Calculated properties

Formula, Symmetry, System, experimental value, Method, Remark, Result
B2 rhodium aluminide, -, "Ge_{Rh} center, 1 in every 32 substituted", -, DFT-r2SCAN, -, lattice parameter a 2.984 Å; average distance from the impurity site to the 8 nearest atoms 2.631 Å; volume change per atom 0.700 %
ordered Mg0.5Cd0.5S0.5Te0.5, "R3m, no. 160", -, -, DFT-HSE06, -, lattice parameter a 4.336 Å; cell parameter along the c axis 42.77 Å; density 4.240 g/cm³; ⟨dNN⟩ 2.582 Å; minimum interatomic distance 2.446 Å
UFe5Si3, "P4/mmm, no. 123", "In_{Si} center (8-fold site), 1 in every 12 substituted", -, DFT-PBEsol, doubtful, lattice parameter a 3.904 Å; cell parameter along the c axis 7.488 Å; average distance from the impurity site to the 8 nearest atoms 2.548 Å; volume change per atom 2.113 %
full-Heusler MnCo2Al, -, "Pb_{Mn} center, 25% Pb-doped", -, DFT-r2SCAN, -, lattice parameter a 5.791 Å; average distance from the impurity site to the 8 nearest atoms 2.573 Å; volume change per atom 7.045 %
VSe2, P-6m2, "S substituting for Se (site 1 of 4), 1 in 24", -, rVV10, -, lattice parameter a 3.378 Å; cell parameter along the c axis 25.18 Å; average distance from the impurity site to the 3 nearest atoms 2.385 Å; volume change per atom -0.618 %
cotunnite-type stannous chloride, "Pnma, no. 62", -, "a = 7.793, b = 4.43, c = 9.207 Å (diffraction, on the paper's own axes)", rev-vdW-DF2, -, lattice parameter a 7.709 Å; b-axis lattice constant 4.385 Å; cell parameter along the c axis 9.194 Å
La2Rh2Pd, P4/mbm, -, -, DFT-r2SCAN, -, lattice parameter a 7.448 Å; cell parameter along the c axis 3.919 Å; density 9.012 g/cm³; ⟨dNN⟩ 2.807 Å; minimum interatomic distance 2.782 Å
PtSeTe, "P21/m, no. 11", -, -, DFT-PBEsol, -, lattice parameter a 5.013 Å; b-axis lattice constant 3.915 Å; cell parameter along the c axis 6.755 Å
AgCuAu2Sn2, Cmme, -, -, DFT-r2SCAN, -, lattice parameter a 5.856 Å; b-axis lattice constant 13.29 Å; cell parameter along the c axis 5.952 Å; density 11.52 g/cm³; ⟨dNN⟩ 2.730 Å; minimum interatomic distance 2.693 Å
Pt9Zn2Sn, "P4/mmm, no. 123", "Ag_{Pt} center (site 2 of 4), 1 in every 18 substituted", -, DFT-r2SCAN, -, lattice parameter a 3.952 Å; cell parameter along the c axis 11.81 Å; average distance from the impurity site to the 12 nearest atoms 2.785 Å; volume change per atom 0.538 %
Pt5NiGeSi2, "C2, no. 5", -, -, DFT-r2SCAN, -, lattice parameter a 5.532 Å; b-axis lattice constant 5.532 Å; cell parameter along the c axis 9.455 Å
ordered CdSe0.75Te0.25, "Pm, no. 6", "Cl_{Se} center (site 3 of 3), 1 in every 12 substituted", -, DFT-r2SCAN, -, lattice parameter a 7.222 Å; b-axis lattice constant 4.442 Å; cell parameter along the c axis 7.680 Å; average distance from the impurity site to the 4 nearest atoms 2.834 Å; volume change per atom 1.386 %